{"formula": "orthorhombic Sr₃PbH₂", "sg": "Cmcm, #63", "xc": "DFT-HSE06", "lattice parameter a [angstrom]": 9.589, "b-axis length [angstrom]": 12.38, "c [angstrom]": 5.575, "ρ_calc [g/cc]": 4.738, "avg. NN distance r_NN [angstrom]": 2.610}
{"formula": "BaFeCoP2", "sg": "I-4m2", "xc": "DFT-r2SCAN", "lattice parameter a [angstrom]": 3.740, "c [angstrom]": 12.59, "ρ_calc [g/cc]": 5.920, "avg. NN distance r_NN [angstrom]": 2.414}
{"formula": "rhombohedral Sc₃IrO₆", "sg": "R3̄, #148", "xc": "DFT-r2SCAN", "lattice parameter a [angstrom]": 8.880, "c [angstrom]": 10.40, "ρ_calc [g/cc]": 5.934, "avg. NN distance r_NN [angstrom]": 2.068, "smallest first-neighbour distance of iridium [angstrom]": 2.059, "longest Ir bond length in the first coordination shell [angstrom]": 2.093}
{"formula": "monoclinic Ge₄SSe₂Te", "sg": "P2/m, #10", "case": "under 1.5 GPa", "xc": "DFT-r2SCAN", "lattice parameter a [angstrom]": 6.866, "b-axis length [angstrom]": 3.974, "c [angstrom]": 6.887, "ρ_calc [g/cc]": 5.704, "avg. NN distance r_NN [angstrom]": 2.777}
{"formula": "GaAl4AsSb4", "sg": "R3m", "xc": "DFT-r2SCAN", "lattice parameter a [angstrom]": 4.308, "c [angstrom]": 52.67, "ρ_calc [g/cc]": 4.352, "avg. NN distance r_NN [angstrom]": 2.608}
{"formula": "VSiGe", "sg": "P3112", "xc": "DFT-PBEsol", "lattice parameter a [angstrom]": 4.639, "c [angstrom]": 6.434, "ρ_calc [g/cc]": 6.300, "avg. NN distance r_NN [angstrom]": 2.523}
{"formula": "ZrZnInAl", "sg": "Pmmm", "xc": "DFT-PBEsol", "lattice parameter a [angstrom]": 4.109, "b-axis length [angstrom]": 4.145, "c [angstrom]": 4.225, "ρ_calc [g/cc]": 6.887, "avg. NN distance r_NN [angstrom]": 2.918}
{"formula": "B2 CoFe", "experimental value": "a = 2.86 Å (wairauite), density 8.23 g/cm³ (wairauite, calculated from X-ray cell)", "xc": "DFT-PBEsol", "lattice parameter a [angstrom]": 2.800, "ρ_calc [g/cc]": 8.685, "avg. NN distance r_NN [angstrom]": 2.425, "smallest first-neighbour distance of cobalt [angstrom]": 2.425, "longest Co bond length in the first coordination shell [angstrom]": 2.425}
{"formula": "triclinic C₉H₈INO₂S", "sg": "P1̄, #2", "case": "under 1.5 GPa", "experimental value": "C9H8INO2S (P-1): a = 4.313, b = 9.435, c = 13.821 Å (298 K, on the paper's own axes)", "xc": "r2SCAN+D3(BJ)", "lattice parameter a [angstrom]": 4.067, "b-axis length [angstrom]": 8.938, "c [angstrom]": 13.32, "ρ_calc [g/cc]": 2.240, "avg. NN distance r_NN [angstrom]": 1.243, "smallest first-neighbour distance of hydrogen [angstrom]": 1.086}
{"formula": "N-niobium(V) oxide", "case": "biaxially strained by +1.5% in the (100) plane", "experimental value": "unstrained Nb2O5 (phase not stated): density 4.6 g/cm³ (given as specific gravity)", "xc": "DFT-HSE06", "lattice parameter a [angstrom]": 28.58, "b-axis length [angstrom]": 3.841, "c [angstrom]": 17.93, "ρ_calc [g/cc]": 4.439, "avg. NN distance r_NN [angstrom]": 1.853, "smallest first-neighbour distance of niobium [angstrom]": 1.734}
{"formula": "cubic Li₂ZnTi₃O₈", "sg": "P2₁3, #198", "experimental value": "Li2ZnTi3O8 (ordered spinel, P4332): density 3.97 g/cm³ (X-ray density)", "xc": "DFT-r2SCAN", "lattice parameter a [angstrom]": 8.347, "ρ_calc [g/cc]": 4.008, "avg. NN distance r_NN [angstrom]": 1.918, "smallest first-neighbour distance of titanium [angstrom]": 1.858, "longest Ti bond length in the first coordination shell [angstrom]": 2.071}
{"formula": "orthorhombic Ta₆W₅Nb", "sg": "Immm, #71", "case": "biaxially strained by -0.5% in the (001) plane", "xc": "DFT-r2SCAN", "lattice parameter a [angstrom]": 4.559, "b-axis length [angstrom]": 6.441, "c [angstrom]": 13.81, "ρ_calc [g/cc]": 17.18, "avg. NN distance r_NN [angstrom]": 2.786, "smallest first-neighbour distance of niobium [angstrom]": 2.803}
{"formula": "hexagonal YTeF", "sg": "P6₃/mmc, #194", "case": "uniaxial strain ε = +2.4% along [112̄0]", "xc": "DFT-HSE06", "lattice parameter a [angstrom]": 4.147, "c [angstrom]": 19.58, "ρ_calc [g/cc]": 5.274, "avg. NN distance r_NN [angstrom]": 2.682, "smallest first-neighbour distance of yttrium [angstrom]": 2.349, "longest Y bond length in the first coordination shell [angstrom]": 3.024}
{"formula": "tetragonal lead(II) fluoride", "sg": "P4/nmm, #129", "experimental value": "PbF2 (phase not stated): density 8.24 g/cm³ (293 K, one of two values)", "xc": "DFT-HSE06", "lattice parameter a [angstrom]": 3.820, "c [angstrom]": 6.547, "ρ_calc [g/cc]": 8.522, "avg. NN distance r_NN [angstrom]": 2.534}
{"formula": "trigonal LaZrSbO₆", "sg": "P312, #149", "xc": "DFT-PBEsol", "lattice parameter a [angstrom]": 5.410, "c [angstrom]": 5.103, "ρ_calc [g/cc]": 5.749, "avg. NN distance r_NN [angstrom]": 2.063}
{"formula": "monoclinic Mg₂CrTaN₄", "sg": "P2/m, #10", "xc": "DFT-PBEsol", "lattice parameter a [angstrom]": 5.150, "b-axis length [angstrom]": 3.022, "c [angstrom]": 5.325, "ρ_calc [g/cc]": 7.146, "avg. NN distance r_NN [angstrom]": 2.108, "conventional-cell β [deg]": 108.8}